DFT results

CdSn₃SSe₃ (R3m, rhombohedral) by mBEEF => enthalpy of formation -0.36 eV atom⁻¹
C₆H₄ClNO₂ (P1, triclinic), pressure: 4 GPa by HSE06+D3(BJ) => lowest zone-centre optic mode frequency (negative when imaginary) 85.64 cm⁻¹
PdNa₂C₂ (P-3m1, trigonal), ε_[0001] = -3.6%, uniaxial by PBEsol (remark: without LO-TO splitting) => highest Γ-point phonon frequency 1965 cm⁻¹ [measured: unstrained PdNa2C2 (P-3m1): highest zone-centre phonon 1862 cm⁻¹ (powder, Raman)]
In₂CaSr₂As₄ (C2/m, monoclinic) by HSE06 => maximum zone-centre vibrational frequency of the computational cell 228.6 cm⁻¹
RuGe₂ (C2/m, monoclinic) by mBEEF => enthalpy of formation -0.33 eV atom⁻¹
wurtzite-derived Mg₂PN₃, under biaxial strain of +2% in the (100) plane, other dimensions fixed by DD-r²SCANH => calculated bandgap energy 5.75 eV [measured: unstrained Mg2PN3 (Cmc21): band gap 5.3 eV (powder, N K-edge X-ray emission and absorption spectroscopy)]
W2Mo2SiGe7 (I4mm) by PET-OMat-S (machine-learned potential) => bulk modulus B_0 162 GPa
AlSiS (R-3m, rhombohedral), pressure: 4 GPa by PET-OMAD-S+D3(BJ) (machine-learned potential) => orientation-averaged phonon thermal conductivity at 300 K 14.87 W m⁻¹ K⁻¹, lattice thermal conductivity perpendicular to the c axis at 300 K 18.88 W m⁻¹ K⁻¹, c-axis lattice thermal conductivity at 300 K 6.851 W m⁻¹ K⁻¹, directionally averaged lattice thermal conductivity at 300 K without isotope scattering 15.01 W m⁻¹ K⁻¹